Calculations on the (100) surface of Hf2NiSi2 in P4/mbm (6.1 Å film) with r²SCAN yield a CBM depth below vacuum of 3.84 eV.

With SevenNet-l3i5 (machine-learned potential), we obtain for V_O⁰ (6-fold site) in Ba3Cl2Er2O5 in #139 (24-site supercell, all Δμ = 0 relative to the elemental phases) a ΔEf of 6.65 eV.

Calculations on Ni_Al⁰ in AlCu3Ni4 in #25 (32-site supercell, all Δμ = 0 relative to the elemental phases) with PBEsol yield a ΔEf of 0.75 eV.

Calculations on a (10-10) film of MgNY3 (approx. thickness: 8 Å, orientation: {211} (parent cubic basis), substitution: Lu for outermost Y) with PBEsol yield a mean distance to the closest neighbouring atom of 2.404 Å, a thickness t measured between outermost atomic centres of 7.501 Å and a nearest-neighbor distance between a substituted site and the rest of the film of 2.033 Å.

With r2SCAN+rVV10, we obtain for LaRu2NiGa4 in R-3m a DOS within ~0.2 eV of EF of 0.546 states/eV per atom.

With r2SCAN+SOC, we obtain for V_Ta⁰ (site 1 of 3) in C4Ta3Ti5 in #8 (24-site supercell, all Δμ = 0 relative to the elemental phases) a ΔEf of 4.14 eV.

Calculations on the (100) surface of AlCuLaSi2 in #119 (8.1 Å thick film) with LDA (remark: doubtful: it includes the strain energy of another functional's geometry) yield a surface formation energy of 1.29 J/m².

With PBEsol, we obtain for Co6Fe6NiPd in #38 a total magnetic moment per atom of 1.91 μB per atom.

With HSE06, we obtain for ordered SnGe0.5Si1.5N4 in #12 a theoretical largest energy gap near the Fermi level of 2.361 eV and a theoretical occupied-unoccupied gap of 2.361 eV.

With TPSS, we obtain for Te_Cl in ClHOSr in #186 (1 out of 8) (remark: doubtful: it includes the strain energy of another functional's geometry) an energy of substitution of 3.71 eV.

With optB88-vdW, we obtain for Ca4IrO6 in #167 a largest on-site spin moment of 0.542 Bohr magnetons. Experiment gives it an ordered moment of 0.42 μB (for Ir, 4 K, neutron powder diffraction).

Calculations on a neutral Sb vacancy in BaSrAg2Sb2 in P-3m1 (24-atom cell, from the pure elements) with PBEsol yield a ΔEf of 3.07 eV.

Calculations on V_O⁰ in calcite-type BFeO3 in #167 (40-site supercell, all Δμ = 0 relative to the elemental phases) with PBEsol (remark: doubtful) yield a ΔEf of 4.54 eV.

Calculations on CHf4N in #109 with PET-MAD-S 1.6 (machine-learned potential) yield a softest optical mode frequency at q = 0 (negative if unstable) of 31.05 cm⁻¹.

Calculations on the (110) surface of B2 CoSc (8.7 Å thick film) with PBEsol yield a largest on-site spin moment of 0.269 Bohr magnetons.

With r²SCAN, we obtain for the (100) surface of MgNa2Se4Sn in #82 (10.3 Å thick film) an IP of 6.15 eV.